First-principles data

- NaCu2Ga3 in #63: r2SCAN net magnetic moment μ 0.0 μB/atom
- yttrium aluminum garnet (YAG): PBEsol net magnetic moment μ 0.0 μB/atom
- ordered Ca5Ge2.25Si0.75O11 in #1: HSE06 net magnetic moment μ 0.0 μB/atom
- Ag8Ga7MoO16 in #166: HSE06 (remark: the magnetic order is undecided) net magnetic moment μ 0.0 μB/atom
- ordered Cd0.2Zn0.8O in #36: HSE06+D3 net magnetic moment μ 0.0 μB/atom
- NaBaIrH6 in #216: r2SCAN net magnetic moment μ 0.0 μB/atom
- Nd4As3S in #139: r²SCAN+rVV10 (remark: 4f moments left out) net magnetic moment μ 0.0 μB/atom
- Cu3SbTe3 in R-3: r²SCAN+rVV10 net magnetic moment μ 0.0 μB/atom
- y-yttrium pyrosilicate: r²SCAN+rVV10 net magnetic moment μ 0.0 μB/atom
- dinickel silicide (Ni2Si) in #62: r2SCAN net magnetic moment μ 0.0 μB/atom
- calcium metatantalate (CaTa2O6) in #62: HSE06 net magnetic moment μ 0.0 μB/atom
- Co2NbGa in #123: r²SCAN+rVV10 net magnetic moment μ 0.5 μB/atom [measured: Co2NbGa (Fm-3m): saturation moment per atom 0.4475 μB (10 K, magnetization)]